Ga3Al2P3Sb2(11-20) surface (R3m), 8.1 Å film / HISS+SOC / calculated band gap: 1.64 eV
Ti4CuAl5 (P3m1), Cd replacing Al (site 4 of 5), 1 in 20 / hybrid DFT (HSE06) / density of states within about 0.4 eV of the Fermi level: 0.498 states/eV per atom
Ti2NiP(100) surface (P21/m), 9.1 Å film / r2SCAN+rVV10 / density of states within about 0.2 eV of the Fermi level: 0.973 states/eV per atom
Mg2PdAu6 (C2/m), Pb replacing Mg, 1 in 8 / hybrid DFT (HSE06) / density of states within about 0.4 eV of the Fermi level: 0.245 states/eV per atom
La3Bi2S (P-3m1), C replacing S, 1 in 4 / r2SCAN+SOC / density of states within about 0.4 eV of the Fermi level: 0.325 states/eV per atom
K5H3F2(110) surface (C2/m), 14.6 Å film / DFT (r2SCAN) / electron affinity: 0.48 eV
Ba2AuO4(001) surface (I4/mmm), 12.9 Å film / HSE12s / density of states within about 0.2 eV of the Fermi level: 0.046 states/eV per atom
PbGeSi14C4 (P1) / DFT (r2SCAN) / formation energy: 0.28 eV per atom
K2BeGeCl6 (R3) / DFT (r2SCAN) / volume: 30.3 Å³ per atom
BaHgSnS4 (Ama2), Nb substituting for Sn, 1 in 4 / r2SCAN+D3(BJ) / net spin moment of the cell: 1 μB / largest spin moment on one atom: 0.460 μB
Hf2Rh2In(100) surface (P4/mbm), 3.8 Å film / SevenNet-l3i5 (machine-learned potential) / surface energy: 1.32 J/m²
Ta2V3Re6Si (Amm2) / N12 / calculated band gap: 0.00 eV
Sr3Pd7Al2 (C2/m), neutral antisite Al on the Sr sublattice (16-fold site), 36-atom cell, from the pure elements / DFT (PBEsol) / formation energy: 1.24 eV
3R β-CuCNS (R3m), V substituting for Cu, 25% V / hybrid DFT (HSE06) (remark: doubtful: the run may have ended in a false, metastable or unconverged electronic or spin state) / calculated widest gap near the Fermi level: 1.350 eV / calculated gap between filled and empty levels: 0.000 eV [measured: undoped CuCNS (beta, hexagonal (rhombohedral), R3m): band gap 3.6 eV (powder, UV-visible absorption)]
HfFeCoGa (F-43m), Sn replacing Ga, 1 in 8 / DFT (LDA) / density of states within about 0.4 eV of the Fermi level: 0.594 states/eV per atom
NaCl-type magnesium selenide, Re replacing Mg, 1 in 16 / DFT (r2SCAN) / lattice constant a: 5.442 Å / mean distance from the doped site to its 6 nearest neighbours: 2.619 Å / change in volume per atom: -1.177 %
Y3CuAl3Si2(10-10) surface (P-62m), 11.9 Å film / PET-OMAD-S (machine-learned potential) / surface energy: 1.29 J/m²
MgCdZn2O4 (I-42m), neutral Mg vacancy, 32-atom cell / PBEsol+SOC / net spin moment of the cell: 1.973 μB / largest spin moment on one atom: 0.300 μB / largest orbital moment on one atom, in size: 0.004 μB
CaPtSb (Pnma) / optB86b-vdW / density of states within about 0.4 eV of the Fermi level: 0.390 states/eV per atom
Mo3MnGa2C2 (P3m1), (11-20) surface, 7.5 Å film / SOGGA (remark: doubtful: it includes the strain energy of another functional's geometry) / surface energy: 2.87 J/m²
Pb4S3Se(001) surface (Pmmn), 16.8 Å film / hybrid DFT (HSE06) / calculated band gap: 1.48 eV
NbWMo2 (P4/mmm) / DFT (r2SCAN) / density of states within about 0.4 eV of the Fermi level: 0.471 states/eV per atom
β-disodium disulfide / DFT (PBEsol) / density: 2.119 g/cm³ / mean distance to the nearest neighbour: 2.512 Å / lattice constant a: 4.456 Å / lattice constant c: 10.04 Å / mean distance from S to its nearest neighbour: 2.158 Å [measured: density 2.05 g/cm³ (β, Li2O2 type), a = 4.494, c = 10.228 Å (X-ray rotation and powder photographs)]
Sc2Co2Si (C2/c), (100) surface, 12.7 Å film / DFT (LDA) (remark: doubtful: it includes the strain energy of another functional's geometry) / surface energy: 2.09 J/m²